Simulation summary

r2SCAN+D3(BJ) gives LuCsTe2 (space group P6_3/mmc, #194) a theoretical widest band gap in the vicinity of the Fermi level of 1.636 eV and a theoretical gap between the highest occupied and lowest unoccupied levels of 1.636 eV.
DD-RSH-CAM predicts that a neutral Rb interstitial in Rb4CuSi2O7 (space group P-1) (28-atom cell) (remark: doubtful) has a theoretical widest band gap in the vicinity of the Fermi level of 5.449 eV.
DFT-LDA predicts that H substituting for O (6-fold site) in BaZrO3 (space group I4/mcm) (1 in 24) has a theoretical widest band gap in the vicinity of the Fermi level of 3.081 eV and a theoretical gap between the highest occupied and lowest unoccupied levels of 0.000 eV. Experiment gives undoped BaZrO3 (cubic perovskite, Pm-3m) a band gap of 5.33 eV.
DFT-LDA gives Hf6Sr6HO17 (space group I422, #97) (remark: doubtful: the cell's symmetry or starting geometry may have kept it from a lower structure) a theoretical widest band gap in the vicinity of the Fermi level of 3.933 eV and a theoretical gap between the highest occupied and lowest unoccupied levels of 0.000 eV.
WC gives substitutional Pd on the Si site in davemaoite (monocalcium silicate) (space group Pm-3m, #221) (Pd doping level: 25%) a theoretical widest band gap in the vicinity of the Fermi level of 3.261 eV and a theoretical gap between the highest occupied and lowest unoccupied levels of 1.251 eV.
LAK gives AlIn2ScO6 (space group R3, #146) a theoretical widest band gap in the vicinity of the Fermi level of 3.772 eV and a theoretical gap between the highest occupied and lowest unoccupied levels of 3.772 eV.
HISS gives Fr2AsCl5 (space group I4mm, #107) a theoretical widest band gap in the vicinity of the Fermi level of 4.587 eV and a theoretical gap between the highest occupied and lowest unoccupied levels of 4.587 eV.
HSE06 hybrid DFT gives substitutional Bi on the As site in Ga2CaAs2 (space group P6_3/mmc, #194) (Bi doping level: 3.57%) a theoretical widest band gap in the vicinity of the Fermi level of 0.433 eV and a theoretical gap between the highest occupied and lowest unoccupied levels of 0.433 eV.
r2SCAN meta-GGA gives Li substituting for Sn in Ruddlesden-Popper Ba2SnO4 (space group I4/mmm) (1 in 5) a theoretical widest band gap in the vicinity of the Fermi level of 3.271 eV and a theoretical gap between the highest occupied and lowest unoccupied levels of 0.000 eV.
HSEsol gives B substituting for Be in BeZn3Te4 (space group P3m1) (1 in 4) a theoretical widest band gap in the vicinity of the Fermi level of 0.658 eV and a theoretical gap between the highest occupied and lowest unoccupied levels of 0.000 eV.
GW (G₀W₀@r2SCAN) gives As substituting for Sb in tetradymite-type Sb2SeTe2 (space group R-3m) (12.5% As) a theoretical widest band gap in the vicinity of the Fermi level of 0.322 eV and a theoretical gap between the highest occupied and lowest unoccupied levels of 0.322 eV. Experiment gives undoped Sb2SeTe2 (R-3m) a band gap of 0.34 eV (296 K, optical transmission).
B1WC gives RuLaCa2O6 (space group R-3, #148) a theoretical widest band gap in the vicinity of the Fermi level of 2.078 eV, a theoretical gap between the highest occupied and lowest unoccupied levels of 2.078 eV and a largest on-site spin moment of 2.127 μ_B.
r2SCAN meta-GGA predicts that substitutional Ga on the Sb site in Sr2Sb (space group I4/mmm, #139) (site fraction 1/10) has a theoretical widest band gap in the vicinity of the Fermi level of 0.259 eV and a theoretical gap between the highest occupied and lowest unoccupied levels of 0.259 eV.
HSE06 hybrid DFT predicts that substitutional Au on the Ge site (site 4 of 5) in SnGe5SeTe5 (space group P1, #1) (site fraction 1/10) (remark: doubtful: this method may have relaxed the cell to another structure than the given one) has a theoretical widest band gap in the vicinity of the Fermi level of 0.667 eV.
HSE06 hybrid DFT predicts that N substituting for O (site 2 of 4) in FeNbO4 (space group C2/m) (1 in 24) (remark: not the ground state) has a theoretical widest band gap in the vicinity of the Fermi level of 2.321 eV, a theoretical gap between the highest occupied and lowest unoccupied levels of 2.321 eV, a total spin moment per cell of 29 μ_B and a largest on-site spin moment of 4.138 μ_B. As measured, undoped FeNbO4 (alloy, Pbcn) has a band gap of 2.08 eV (photoelectrochemical spectral response).
HSE06 hybrid DFT gives K4OBr2 (space group I4/mmm, #139) a theoretical widest band gap in the vicinity of the Fermi level of 2.191 eV and a theoretical gap between the highest occupied and lowest unoccupied levels of 2.191 eV.
r2SCAN meta-GGA predicts that a neutral W-on-Mo antisite (site 1 of 2) in a sheet of W3Mo2S10 (30-atom cell) has a theoretical widest band gap in the vicinity of the Fermi level of 1.798 eV and a theoretical gap between the highest occupied and lowest unoccupied levels of 1.798 eV.
r2SCAN+D4 gives substitutional Cs on the Rb site in AgRbC2 (space group P4/mmm, #123) (site fraction 1/8) a theoretical widest band gap in the vicinity of the Fermi level of 2.748 eV and a theoretical gap between the highest occupied and lowest unoccupied levels of 2.748 eV.
LDA (VWN) predicts that substitutional Si on the Mg site in wolframite-type magnesium molybdate (space group P2/c, #13) (Si doping level: 25%) (remark: doubtful: a missing or small moment may come from starting with too little spin, or none) has a theoretical widest band gap in the vicinity of the Fermi level of 2.623 eV and a theoretical gap between the highest occupied and lowest unoccupied levels of 0.000 eV. When undoped MgMoO4 (C2/m) is measured, the band gap is 4.97 eV (single crystal, optical absorption edge).
HSE06+D3(BJ) predicts that a neutral Mo-site vacancy (next to 6 S) in Mo2S3Te (space group P-3m1, #164) (periodic cell with 36 atoms) has a theoretical widest band gap in the vicinity of the Fermi level of 0.571 eV and a theoretical gap between the highest occupied and lowest unoccupied levels of 0.571 eV.
DFT-LDA gives AgAlO2 (space group Pna21) a theoretical widest band gap in the vicinity of the Fermi level of 0.773 eV and a theoretical gap between the highest occupied and lowest unoccupied levels of 0.773 eV. In the lab, AgAlO2 (Pna21) shows a band gap of 2.95 eV (powder).
DFT-LDA predicts that Zr substituting for Sc (site 2 of 2) in Y3Sc2In3N8 (space group Cm) (1 in 4) has a theoretical widest band gap in the vicinity of the Fermi level of 0.778 eV and a theoretical gap between the highest occupied and lowest unoccupied levels of 0.000 eV.
HSE06 hybrid DFT gives Ba substituting for Cs in CsRbTl2I4 (space group P2/m) (1 in 4) a theoretical widest band gap in the vicinity of the Fermi level of 3.677 eV and a theoretical gap between the highest occupied and lowest unoccupied levels of 0.000 eV.
HSE06 hybrid DFT gives substitutional Ir on the Co site in AlCoBe4 (space group F-43m, #216) (site fraction 1/8) a theoretical widest band gap in the vicinity of the Fermi level of 0.747 eV and a theoretical gap between the highest occupied and lowest unoccupied levels of 0.747 eV.